{"compound": "HfSi5C4Ge2", "space_group": "P3m1", "method": "LAK", "volume [Å^3/atom]": 14}
{"compound": "Hf3Sb2", "space_group": "R-3m", "method": "OFR2", "volume [Å^3/atom]": 23}
{"compound": "3R-TaSe2", "experimental value": "TaSe2 (P63/mmc): volume 21.75 Å³/atom (diffraction)", "method": "vdW-DF3-opt2", "volume [Å^3/atom]": 22}
{"compound": "In2Al2NSb3", "space_group": "P3m1", "method": "DFT (PBEsol)", "volume [Å^3/atom]": 27}
{"compound": "Mg2Si", "space_group": "Fm-3m", "system": "(110) in-plane biaxial strain of -1.5%", "experimental value": "unstrained Mg2Si (Fm-3m): volume 21.34 Å³/atom (diffraction)", "method": "PBEsol+D3(BJ)", "volume [Å^3/atom]": 20}
{"compound": "CsInBr2", "space_group": "C2/c", "method": "DFT (PBEsol)", "volume [Å^3/atom]": 41}
{"compound": "CuSnBi", "space_group": "P63mc", "method": "hybrid DFT (HSE06)", "remark": "doubtful: the cell's symmetry or starting geometry may have kept it from a lower structure", "volume [Å^3/atom]": 25}
{"compound": "In3GaAsPSb2", "space_group": "Cm", "method": "PET-OMat-S+D3(BJ) (machine-learned potential)", "volume [Å^3/atom]": 29}
{"compound": "MgSc2Hf", "space_group": "P4/mmm", "method": "rVV10", "volume [Å^3/atom]": 23}
{"compound": "LiCa2PSe", "space_group": "P4/mmm", "method": "vdW-DF", "volume [Å^3/atom]": 27}
{"compound": "Sn5C2Ge3", "space_group": "R3m", "system": "P = 4 GPa", "method": "DFT (PBEsol)", "volume [Å^3/atom]": 22}
{"compound": "La6InSn3", "space_group": "Pmm2", "method": "DFT (PBEsol)", "volume [Å^3/atom]": 31}